First-principles data

Rb2AgInI4 [P2/m]; PET-MAD-S 1.6 (machine-learned potential); frequency of the lowest Γ-point optical mode (negative values denote imaginary frequencies): -32.35 1/cm
wurtzite GaN [P63mc], +3% (10-10) biaxial strain; DFT-HSE06; calculated direct band gap: 2.700 eV; total energy per atom referenced to zero strain: 25.21 meV atom⁻¹; average in-plane normal stress (+ tensile, − compressive): 11.38 GPa; vs measured: unstrained GaN (wurtzite, P63mc): band gap = 3.4 eV (optical)
ScBS3 [C2/m]; GW (G0W0@HSE06); calculated energy gap: 2.43 eV
InGa2BAsP3 [Cm]; DFT (LDA) (remark: doubtful: the gap is so narrow that the bands may be inverted); mh* (harmonic average over directions): 0.146 m₀
Pd2Cu3In intermetallic [P-62m]; rSCAN (remark: doubtful: it includes the strain energy of another functional's geometry); enthalpy of formation: -0.19 eV per atom
yttrium platinum palladium phosphide (Y2PtPdP2) [P-6m2]; mBEEF; DOS near EF (about ±0.2 eV): 0.381 states/eV per atom
barium lanthanum iodide (BaLaI5) [C2/c]; mTASK; calculated energy gap: 3.47 eV
Ba2YAsO6 [Fm-3m], in the Ba2ScAsO6 lattice; DD-RSH-CAM; calculated energy gap: 7.52 eV